Computed values

DFT (LDA) gives the (010) surface of FeCoNi in Imm2 (3.5 Å film) an electron work function of 5.08 eV.
r2SCAN+D3(BJ) gives a 2D sheet of CuSnO2 in P4mm (1L) (remark: doubtful) an electron work function of 5.17 eV.
DFT-PBEsol gives the (11-20) surface of NiPt in R-3m (6.7 Å film) an electron work function of 4.89 eV.
DFT-PBE gives MgCa2Li(110) in Fm-3m (11.2 Å thick film) an electron work function of 2.96 eV.
DFT (LDA) gives a (101)-oriented slab of ditantalum silicide (Ta2Si) (thickness ≈ 10 Å, Pb substituted for the outermost Si) an electron work function of 4.10 eV.
DFT-PBEsol gives α-strontium disilicide(001) (9.7 Å thick film) an electron work function of 3.60 eV.
RPBE predicts that MoTa6(001) in C2/m (7.2 Å thick film) has an electron work function of 3.12 eV.
DFT-PBE predicts that a (11-20) film of AgCd (about 8 Å thick) has an electron work function of 4.10 eV.
DFT-PBEsol predicts that a (001) film of NbC (about 9 Å thick, with Cr for the outermost Nb) has an electron work function of 4.74 eV.
RPBE predicts that ordered TiGa0.5Al0.5(110) in Pmmm (9.3 Å thick film) has an electron work function of 4.17 eV.
DFT-PBEsol predicts that the (010) surface of IrPtGe2 in Pmc21 (12.5 Å film) has an electron work function of 4.93 eV.
DFT (LDA) gives a 2D sheet of ordered Hf0.5Ti0.5SeTe in P2/m (2 ML) an electron work function of 5.25 eV.
LAK predicts that PdPtTe4(001) in P21/c (9.8 Å thick film) has an electron work function of 4.46 eV.
DFT-PBE gives In2CO(11-20) in R3m (5.5 Å thick film) (remark: doubtful) an electron work function of 4.69 eV.
DFT-PBEsol gives BAlN2(010) in Pmn21 (5.0 Å thick film) an electron work function of 4.61 eV.
DFT-PBEsol gives PdLi(11-20) in P-6m2 (6.9 Å thick film) an electron work function of 3.49 eV.
DFT-r2SCAN predicts that a (110)-oriented slab of iron (Fe) (thickness ≈ 11 Å, Ir substituted for the outermost Fe) (remark: doubtful) has an electron work function of 4.99 eV.
DFT-PBE gives hcp metallic rhodium(11-20) (8.2 Å thick film) an electron work function of 4.55 eV. Experiment gives Rh (Fm-3m) a work function of 4.65 eV (mean of literature values, surface cleanliness less certain).
DFT-HSE06 gives the (11-20) surface of NiAs-type CrTe in P63/mmc (6.1 Å film) (remark: doubtful: this k-mesh is coarse for a metal) an electron work function of 4.46 eV.
DFT-PBEsol predicts that ordered Cs0.25Rb0.75(110) in Fm-3m (4.0 Å thick film) has an electron work function of 2.22 eV.
DFT-PBEsol gives CoIn(110) in Pm-3m (13.0 Å thick film) an electron work function of 4.67 eV.
rev-vdW-DF2 predicts that a (010)-oriented slab of ordered NbAs1.5P0.5 (thickness ≈ 8 Å, indices referred to the ordered cell) has an electron work function of 4.68 eV.
DFT-PBEsol gives the (10-10) surface of ferrous selenide (FeSe) in P63/mmc (6.4 Å thick film) an electron work function of 4.89 eV. Experimentally, FeSe (P4/nmm) has a work function of 5.05 eV (on the (001) face, by laser photoemission, on a cleaved crystal).
DFT-PBEsol gives a 2D sheet of tantalum(IV) sulfide (TaS2) an electron work function of 5.97 eV.